DFT results

formula	symmetry	method	bulk modulus [GPa]	observed
Cs$_4$SnBr$_6$	R$\bar{3}$c, no. 167	r2SCAN+rVV10	14	-
SrP$_4$	P2$_1$/c, no. 14	r2SCAN+rVV10	49	-
RhSiTe	P2$_1$/c, no. 14	r2SCAN	126	-
BaY$_2$S$_4$	Cmcm, no. 63	r2SCAN+rVV10	67	-
SnB$_2$O$_3$F$_2$	P31m, no. 157	r2SCAN	64	-
MgAs$_2$O$_6$	P$\bar{3}$1m, no. 162	r2SCAN	152	-
ZrMo$_2$O$_8$	Pmn2$_1$, no. 31	r2SCAN	58	ZrMo2O8 (α, P-31c): bulk modulus = 17 GPa
TaIr2Zn	I4/mmm	r2SCAN	274	-
BaCu4Sn2	I4/mcm	r2SCAN	78	-
ordered GeTe$_{0.8}$Se$_{0.2}$	C2/m, no. 12	r2SCAN+rVV10	57	GeTe0.8Se0.2 (alloy, R3m): bulk modulus = 45 GPa (synchrotron powder XRD in a diamond anvil cell)
Mg$_6$Ir$_2$Pd	P$\bar{3}$m1, no. 164	r2SCAN	93	-
MnO(SO$_4$)	C2/c, no. 15	r2SCAN+U	92	-
MnTeO$_3$	Pnma, no. 62	r2SCAN+U	86	-
Ga6Al	P4/mmm	r2SCAN	61	-
CeAgGe	P6$_3$mc, no. 186	r2SCAN	74	-
Zr$_2$Fe$_2$Si$_2$C	C2/m, no. 12	r2SCAN	168	-